We ran HSE06@PBE on a (11-20)-oriented surface of Ba1 Pb1 S1 Se1 (#160) (9.0 Å film) and found that its CBM depth below vacuum is 1.96 eV.
We ran PBE+D3(BJ) on bromine replacing selenium (BrSe) (site 1 of 2) in Ga3 In1 S2 Se2 (#156) (12.5% Br) (remark: doubtful) and found that its lattice parameter c is 15.77 Å.
We ran DFT (PBEsol) on Al4 O8 Si1 (#12) and found that its lattice parameter a is 11.78 Å, its b-axis lattice constant is 2.865 Å, its lattice parameter c is 9.053 Å, its density is 3.518 g/cm^3, its mean NN distance is 1.770 Å and its ∠(a, c) of the conventional cell is 125.4 °. In the lab, Al4.8Si1.2O9.6 (alloy, mullite, Pbam) shows a density of 3.12 g/cm³ (single crystal, X-ray density).
When a two-dimensional structure of Mo1 S4 Sn1 (#12) (2 layers) is calculated with PBE+D3(BJ), the theoretical band gap is 0.00 eV.
We ran HSE06@PBE on a neutral gallium-on-indium antisite (GaIn) in Ga1 In1 O4 Zn1 (#160) (28-atom cell) and found that its theoretical largest spacing between adjacent energy levels near the Fermi level is 2.982 eV and its theoretical HOMO-LUMO gap is 2.982 eV. As measured, undoped Ga1 In1 O4 Zn1 (R-3m) has a band gap of 3.27 eV (powder, optical gap).
When Co3 Ni2 Si10 (#12) is calculated with PET-OMat-S (machine-learned potential), the cell volume per atom is 12.9 Å^3/atom.
When a (001)-oriented surface of B12 Zr1 (#225) (7.4 Å film) is calculated with DFT (PBEsol), the density of electronic states g(E) within roughly 0.2 eV on either side of the Fermi level is 0.224 states/eV per atom.
When a (11-20)-oriented surface of C2 Si1 W1 (#160) (7.7 Å film) is calculated with DFT (PBEsol), the γ_surf is 2.18 J/m2.
We ran DFT (PBEsol) on Bi2 Li9 Sb1 (#71) and found that its polycrystalline longitudinal sound velocity is 3.712 km s⁻¹, its polycrystalline shear wave velocity is 2.304 km s⁻¹ and its elastic-constant Debye temperature TD is 289.0 K.
We ran PET-OMat-S (machine-learned potential) on a neutral aluminum vacancy defect (VAl) (site 1 of 2) in Al2 Ga3 In1 P6 (#146) (24-atom cell, from the pure elements) and found that its formation enthalpy is 4.82 eV.
When Al1 In1 O3 (#8) is calculated with DFT (PBE), the average electron effective mass is 0.26 m0.
We ran rVV10 on a two-dimensional structure of O10 Pd1 Pt1 Te4 (#2) (2 layers) and found that its theoretical band gap is 0.47 eV.
When a neutral Se-on-S antisite in CdZnSSe (P3m1) (36-atom cell, from the pure elements) is calculated with r2SCAN meta-GGA (remark: doubtful: it includes the strain energy of another functional's geometry), the formation enthalpy is 0.01 eV.
We ran DFT (PBEsol) on a (100)-oriented surface of B1 S4 V1 (#82) (10.1 Å film) and found that its CBM depth below vacuum is 5.14 eV.
We ran DFT (PBEsol) on a neutral sulfur vacancy defect (VS) in Ni1 S1 (#164) (36-atom cell) and found that its avg. 1NN radial relaxation around the defect (+ outward, − inward) is 0.107 Å and its maximum change in position of a host atom is 0.203 Å.
When Ga3 P1 Sb2 (#44) is calculated with PET-OMat-S (machine-learned potential), the ΔEf is -0.20 eV atom⁻¹.
When a (10-10)-oriented surface of wurtzite InSb (8.0 Å film) is calculated with DFT (PBE), the theoretical band gap is 0.77 eV. When bulk InSb (zinc blende, F-43m) is measured, the band gap is 0.17 eV (300 K, FTIR transmittance).
When a (110)-oriented surface of Co1 Cs3 F6 (#225) (6.8 Å film) is calculated with DFT (PBE) (remark: not the ground state), the E_vac − E_VBM is 4.48 eV.
When a (111)-oriented film of Ru (about 11 Å thick, with Co for the outermost Ru) is calculated with DFT (PBEsol), the WF is 4.89 eV.
We ran DFT (PBE) on Al2 N6 Sc3 Y1 (#5) and found that its mean electronic dielectric constant ε∞ is 9.081.
We ran DFT (PBEsol) on a (11-20)-oriented surface of ordered ZnSe0.5Te0.5 (#160) (8.3 Å film) and found that its E_vac − E_VBM is 5.40 eV.
We ran HSE06 hybrid DFT on cadmium replacing scandium (CdSc) (site 1 of 2) in Al1 In1 N4 Sc2 (#119) (1 in 8) (remark: doubtful) and found that its theoretical largest spacing between adjacent energy levels near the Fermi level is 2.443 eV and its net magnetic moment of the simulation cell (spin only) is 1 μ_B.
When a neutral phosphorus-on-gold antisite (PAu) (next to 2 As and 1 P) in As1 Au4 Bi2 P1 Sr4 (#44) (24-atom cell, from the pure elements) is calculated with DFT (PBEsol) (remark: doubtful), the formation enthalpy is 0.88 eV.
We ran LAK on a neutral silicon-on-magnesium antisite (SiMg) in beta-NaFeO2-type MgSiN2 (32-atom cell, from the pure elements) (remark: doubtful: it includes the strain energy of another functional's geometry) and found that its formation enthalpy is 5.12 eV.